Crystal & Space group & System & measured & Functional & Remark & Result \\
\hline
NiPt & R-3m & (0001)-plane biaxial strain: +1% & unstrained Ni0.5Pt0.5 (alloy, Fm-3m): saturation moment per atom = 0.22 μB (average moment per atom) & DFT (PBE) & - & magnetic moment per atom 0.50 μ_B/atom \\
Sc7AlN8 & Fmm2 & - & - & DFT (PBEsol) & - & calculated band gap Eg 0.51 eV \\
ScGe2SbTe5 & P3m1 & - & - & rVV10 & - & calculated smallest valence-to-conduction band gap at the same k-point 0.465 eV \\
Sn2HfGeAs4 & Cm & - & - & DFT (r2SCAN) & - & electron band mass 0.65 m_e \\
TaNbO5 & C2/m & at 1.5 GPa & - & HSE06@PBE & - & calculated band gap Eg 3.73 eV \\
V6CoNi & Pm-3 & uniaxial strain ε = +2% along [001] & - & DFT (PBEsol) & - & density ρ 7.143 g/cc; mean nearest-neighbour distance 2.364 Å; shortest Ni–neighbor distance in the first coordination shell 2.564 Å; maximum distance from Ni to its first-shell neighbors 2.611 Å; average Poisson strain -0.449 % \\
Mo2MnB2 & P4/mbm & - & - & DFT (PBE) & - & cell parameter a 5.816 Å; c 3.136 Å \\
InGa5As6 & P31m & - & - & RPBE & doubtful: it includes the strain energy of another functional's geometry & formation energy -0.30 eV/atom \\
Al2Au & Fm-3m & with the lattice vectors of Al2Cu & - & DFT (PBEsol) & - & electronic density of states near the Fermi level (within about 0.2 eV) 0.280 states/eV per atom; average electron speed at the Fermi level 11.00 10⁵ m/s; Voigt–Reuss–Hill shear modulus 45.21 GPa; Hill Young's modulus EH 126.5 GPa; second-order elastic constant C11 253.7 GPa; second-order elastic constant C12 187.7 GPa \\
LiFePO4 & R-3 & (0001) biaxial strain, ε∥ = +4.5%, ε⊥ = 0 & unstrained LiFePO4 (orthorhombic olivine, Pnma): saturation moment per atom = 0.6286 μB (single crystal, in a saturating field, 5 K, pulsed-field magnetization) & LDA+U & not the ground state & magnetic moment per atom 0.00 μ_B/atom \\
BiSb3S6 & - & two-dimensional (2D) nanosheet, isotropic in-plane strain of +0.8% & - & PW91 & - & electron affinity 5.16 eV \\
geikielite (MgTiO3) & R-3 & - & - & MACE-MPA-0 (machine-learned potential) & - & wavenumber of the lowest-lying optical phonon at the Brillouin zone centre (negative if imaginary) 211.4 cm⁻¹ \\